CuGaTeSe (space group Cc) by PET-OMAD-S (machine-learned potential) → Voigt–Reuss–Hill shear modulus 24.65 GPa, polycrystalline Young's modulus (Hill) 64.92 GPa, maximum zone-centre phonon frequency ω_max of the modelled cell 228.3 cm^-1, mixing energy relative to CuGaSe2 and CuGaTe2 in the I-42d structure 10.08 meV atom⁻¹, VRH Poisson's ratio 0.317, speed of sound (longitudinal, polycrystalline) 3.959 km/s
GeSi5 (space group Imm2), +3% uniaxial strain along [001] by GFN1-xTB (tight binding) → mean atomic volume 22.6 Å3/atom
dicopper tin trisulfide (space group Imm2), at 12 GPa by LDA+SOC → near-Fermi-level density of states (DOS, window half-width ≈ 0.2 eV) 0.032 states/eV per atom
Cs2GeS3 (space group C2/m) by r2SCAN → mean atomic volume 34.8 Å3/atom
Li3MoO3F3 (space group R3) by r2SCAN+D3(BJ)-ATM → mean atomic volume 10.0 Å3/atom
CaWSe2O2 (space group I41) by PBEsol (remark: doubtful: the cell and its end members may not have kept one structure) → mixing energy relative to CaWO4 and CaWSe4 in the I41/a structure 160.5 meV atom⁻¹
Ca2Pd2Sn (space group Immm) by r2SCAN → near-Fermi-level density of states (DOS, window half-width ≈ 0.2 eV) 0.458 states/eV per atom, intraband plasma frequency ω_p (isotropic average) 4.628 eV, ρ_0λ averaged over transport directions 16.41 10⁻¹⁶ Ω m²
aluminum orthovanadate (space group F-43m), +2% (001) biaxial strain by PBEsol → mean atomic volume 21.4 Å3/atom
Ca4Cu3AuGa2 (space group Cm) by MS0 → near-Fermi-level density of states (DOS, window half-width ≈ 0.2 eV) 0.503 states/eV per atom
BaIr2As2 (space group I4/mmm) by PBEsol+SOC → near-Fermi-level density of states (DOS, window half-width ≈ 0.4 eV) 0.506 states/eV per atom
TiNbMo4 (space group P-3m1) by PBEsol → mean atomic volume 15.6 Å3/atom
TiSnO4 (space group Cmmm) by PET-OMat-S (machine-learned potential) → maximum zone-centre phonon frequency ω_max of the modelled cell 734.1 cm^-1
In (space group I4/mmm), -1.5% biaxial strain in the (100) plane by r2SCAN → total EPC strength λ 1.106, electronic mean free path at T = 300 K 7.959 nm; vs measured: unstrained In (I4/mmm): electron–phonon coupling constant 0.69 (by McMillan's formula, inverted McMillan formula from Tc and the Debye temperature)
ordered Sn0.5Ge0.5 (space group Cmc21) by TM (remark: doubtful: it includes the strain energy of another functional's geometry) → ΔE_f 0.27 eV per atom
MgY2ScAs (space group P4/mmm) by SevenNet-0 (machine-learned potential) → elastic stiffness coefficient c44 6.85 GPa, VRH Poisson's ratio 0.348, speed of sound (longitudinal, polycrystalline) 4.481 km/s, transverse elastic wave velocity in the polycrystal 2.164 km/s, θ_D from elastic constants 232.5 K
BeGaAlTe4 (space group I-4), +0.8% (001) biaxial strain by PBEsol → lowest ω_opt(Γ) (< 0 if imaginary) 66.50 cm^-1